DFT results

[rVV10] cubic GeTe (space group Fm-3m): speed of sound (shear waves, polycrystal) = 2.538 km/s, Debye temperature from elastic constants = 273.3 K [lab value: GeTe (R3m): transverse speed of sound = 1.8 km/s (polycrystal, resonant ultrasound spectroscopy); GeTe (rhombohedral, R3m): Debye temperature = 215.3 K (ceramic, 300 K, from elastic constants, derived from ultrasonic sound velocities)]
[r²SCAN] COV2 (space group R-3m), at 6 GPa: total density of states (TDOS) at E_F = 0.470 states/eV per atom, average v_F = 4.495 10⁵ m/s
[GGA-PBEsol] CO4Si (space group P63mc): lattice constant a = 4.857 Å, c = 7.919 Å, crystallographic density D_x = 2.137 g/cm³, mean nearest-neighbour distance = 1.406 Å
[PET-OMAD-S (machine-learned potential)] BaHf2O6Sr (space group P4/mmm): volume per atom = 14.0 A^3/atom
[DFT-LDA] Ga4PAs3 (space group Amm2), +3% biaxial strain in the (001) plane, other dimensions held (remark: doubtful: the gap is so narrow that the bands may be crossed or inverted): calculated minimum direct energy gap = 0.027 eV [lab value: Ga4PAs3 (alloy, F-43m): band gap = 1.72 eV (film, photoluminescence)]
[GGA-PBEsol] ordered Ta1.5Nb0.5O5 (space group Pm): volume per atom = 13.8 A^3/atom
[r²SCAN] Ir2NiPt (space group Pmmm): average DOS within approximately ±0.2 eV of the Fermi level = 1.185 states/eV per atom, average v_F = 3.215 10⁵ m/s
[PBE+D3(BJ)] CdI2-type platinum diselenide, (0001) plane strained biaxially by +1.6%: minimum optical phonon frequency ω_min at the Γ point (imaginary modes negative) = 154.8 cm⁻¹
[r²SCAN] CrS4V (space group Imma), at 2 GPa: calculated band-gap energy = 0.00 eV
[r²SCAN] LaSbSeZn (space group P4/nmm): bulk elastic modulus = 40 GPa
[GGA-PBE] Mg3ZnO4 (space group P-6m2): lattice constant a = 3.515 Å, c = 8.567 Å, crystallographic density D_x = 3.664 g/cm³, mean nearest-neighbour distance = 2.030 Å
[HSE] GaLi2O4Rh (space group P-3m1): calculated band-gap energy = 2.53 eV
[GGA-PBEsol] GaMg2P4V (space group I-4), (100) plane strained biaxially by +1%: energy relative to the unstrained structure = 0.773 meV per atom, half-trace of the in-plane stress tensor (compression negative) = 0.580 GPa
[DFT-LDA] GeCrTe3, sheet: net spin moment = 0.60 μB/atom
[DFT-LDA] Co3FeMnNi3 (space group P-4m2), ε_biax = +3.6% in the (001) plane, all other strains zero: average DOS within approximately ±0.2 eV of the Fermi level = 1.248 states/eV per atom, degree of spin polarisation around E_F = -3.64 %, highest spin magnetic moment among all atomic sites = 2.746 μ_B
[GGA-PBE] wurtzite gallium phosphide (space group P63mc) (remark: without LO-TO splitting): highest-frequency Γ mode without LO–TO splitting = 354 cm⁻¹ [lab value: GaP (zinc blende, F-43m): highest zone-centre phonon = 367 cm⁻¹ (Raman spectroscopy)]
[GGA-PBE] Al2GaInO6 (space group R3): calculated minimum direct energy gap = 3.152 eV
[GGA-PBEsol] Ga6S3Se2Te, 2D slab, uniaxial strain ε_xx = +0.8%, x ∥ shortest lattice vector (remark: doubtful): electron affinity = 4.23 eV
[GGA-PBE] beta-silicon nitride (space group P63/m): calculated band-gap energy = 4.25 eV [lab value: Si3N4 (amorphous): band gap = 5.0 eV (stoichiometric)]
[HSE06@PBE] AgLiTa2O6 (space group R3): calculated band-gap energy = 4.17 eV
[GGA-PBEsol] ordered LiCl0.5I0.5 (space group P3m1) (remark: without LO-TO splitting): highest-frequency Γ mode without LO–TO splitting = 391 cm⁻¹
[GGA-PBEsol] LiMg2Pt (space group Fm-3m): average DOS within approximately ±0.2 eV of the Fermi level = 0.365 states/eV per atom, average v_F = 8.133 10⁵ m/s, Hill shear modulus = 37.36 GPa, Hill-averaged Young's modulus = 96.34 GPa, c11 = 101.7 GPa, c12 = 63.48 GPa
[GGA-PBEsol] lead metagermanate (PbGeO3) (space group Pm-3m), [001] axis strained uniaxially by +2%: crystallographic density D_x = 9.531 g/cm³, mean nearest-neighbour distance = 2.077 Å, minimum first-shell coordination distance d_min of Ge = 1.909 Å, longest Ge bond length in the first coordination shell = 1.959 Å, avg. transverse strain ε_T = -0.590 % [lab value: unstrained PbGeO3 (phase not stated): density = 6.54 g/cm³ (single crystal)]
[GGA-PBE] CoMo2 (space group Fm-3m) (remark: doubtful: it includes the strain energy of another functional's geometry): ΔH_f = 0.66 eV/atom
[GGA-PBE] cubic perovskite KNiF3 (space group Pm-3m), -3% biaxial strain in the (001) plane: maximum zone-centre vibrational frequency of the computational cell = 510.2 cm⁻¹, highest spin magnetic moment among all atomic sites = 1.531 μ_B, energy relative to the unstrained structure = 12.95 meV per atom, half-trace of the in-plane stress tensor (compression negative) = -5.527 GPa [lab value: unstrained KNiF3 (perovskite, Pm-3m): ordered moment = 2.2 μB (for Ni)]
[PET-OMat-S (machine-learned potential)] Ag2Co9Cu (space group Pm): ΔH_f = 0.20 eV/atom
[r²SCAN] La2O6ScY (space group Pm): calculated minimum direct energy gap = 3.955 eV
[GGA-PBEsol] CaSc2Sn2 (space group P4mm): volume per atom = 33.9 A^3/atom
[GGA-PBE] ordered W0.75Mo0.25Si2 (space group C2/m), at 10 GPa: volume per atom = 13.1 A^3/atom
[GGA-PBEsol] ClNRb4 (space group C2/m), (001) plane strained biaxially by -2.4%: lattice constant a = 14.62 Å, unit-cell edge length b = 4.411 Å, c = 8.286 Å, crystallographic density D_x = 2.466 g/cm³, mean nearest-neighbour distance = 2.878 Å, minimum first-shell coordination distance d_min of N = 2.770 Å
[rVV10] 2H-WS2 (space group P63/mmc): m_h* (harmonic average over directions) = 0.679 m0 [lab value: WS2 (single layer, P63/mmc): hole mass = 0.4 m_e (monolayer, film, 110 K, ARPES)]
[PBE+U] Cr3Na2NiO8 (space group R-3m): volume per atom = 11.5 A^3/atom